Computed values

Zr2HfS6, nanosheet, uniaxial strain ε_yy = +3%, y in-plane and ⊥ shortest lattice vector | LDA | valence band maximum below the vacuum level: 6.51 eV
diamond cubic Si (space group Fd-3m) | GW (G0W0@LDA) | calculated E_g: 1.22 eV [experiment: band gap = 1.11 eV (cubic)]
Ga3In2Sb5 (space group No. 160), using the In2Al3Sb5 cell parameters | PBEsol | mean nearest-neighbour (NN) spacing: 2.691 Å | avg. NN distance at the Ga site (4 neighbors): 2.693 Å
ZrAu2PbSe4 (space group No. 44) | r2SCAN | mean density of states in a window of roughly ±0.2 eV centred on E_F: 0.175 states/eV per atom
zinc-blende ZrC (space group F-43m) | PBEsol | Hill-averaged shear modulus G_H: 34.58 GPa | E_Hill: 96.52 GPa | c11: 179.7 GPa | c12: 140.8 GPa | c44: 50.82 GPa [experiment: ZrC (Fm-3m): shear modulus = 172 GPa (single crystal, 298 K, carbon-deficient, C/Zr 0.89-0.94), Young's modulus = 400 GPa (ceramic, typical value)]
SnZrHfS6 (space group No. 156) | GW (G0W0@PBE) | calculated E_g: 1.78 eV
4H-SiC, -3.6% (0001) biaxial strain | GW (G0W0@PBE) | calculated smallest direct gap: 4.151 eV [experiment: unstrained SiC (cubic, F-43m): smallest direct gap = 6.0 eV (300 K)]
Zn2MgS3 (space group No. 8), ordered, space group Imm2 | HSEsol | calculated E_g: 3.58 eV
ZnMgO2 (space group No. 122), -0.5% (100) biaxial strain | MACE-MPA-0 (machine-learned potential) | E_strain: 0.210 meV atom⁻¹ | direction-averaged in-plane stress σ_ip (positive for tension): -0.556 GPa
Nb2Se3 (space group No. 11), -1.5% (001) biaxial strain | SevenNet-0 (machine-learned potential) | V/N: 20.6 Å³ per atom [experiment: unstrained Nb2Se3 (P21/m): volume = 20.02 Å³/atom (diffraction)]
AlYN2 (space group No. 156), -1.6% (0001) biaxial strain | PBEsol | V/N: 13.8 Å³ per atom
Ni2CuO3 (space group No. 12) | PBEsol | mean density of states in a window of roughly ±0.4 eV centred on E_F: 0.460 states/eV per atom | spin polarisation of the electronic states near the Fermi level: -9.87 % | max. atomic spin moment m_s: 1.211 μ_B
W3TaS2Se6 (space group No. 6), uniaxial strain ε = -0.75% along [001] | GFN1-xTB (tight binding) | V/N: 17.9 Å³ per atom
Mn3YSi2 (space group No. 191) | PBE | formation energy: -0.35 eV atom⁻¹
LiOH (space group P4/nmm) | HSE06@PBE | calculated smallest direct gap: 6.234 eV
GaN (space group No. 187) | PBEsol | V/N: 10.0 Å³ per atom [experiment: GaN (P63mc): volume = 11.52 Å³/atom (diffraction)]
Ni9Al2Ge (space group P-3m1) | r2SCAN (remark: doubtful) | V/N: 11.0 Å³ per atom
GaAlInSc2N5 (space group No. 8), +3% (001) biaxial strain | r2SCAN+rVV10 | calculated E_g: 2.11 eV
AlB3N4 (space group No. 44), pressurized to 1.5 GPa | r2SCAN+D3(BJ) | V/N: 9.9 Å³ per atom
Al3MoTi4 (space group No. 8) | PBE (remark: doubtful: it includes the strain energy of another functional's geometry) | formation energy: -0.25 eV atom⁻¹
WNb (space group No. 65) | PBEsol | mean density of states in a window of roughly ±0.2 eV centred on E_F: 0.676 states/eV per atom
Ti2ZrBa3O9 (space group No. 123) | rigid-ion Morse (force field) | V/N: 13.5 Å³ per atom
KNa2Co2O4 (space group Fdd2) | PBE+U | net magnetic moment μ: 0.11 μB/atom
Ta2SrBaO6 (space group No. 123) | PBE | mean density of states in a window of roughly ±0.2 eV centred on E_F: 0.252 states/eV per atom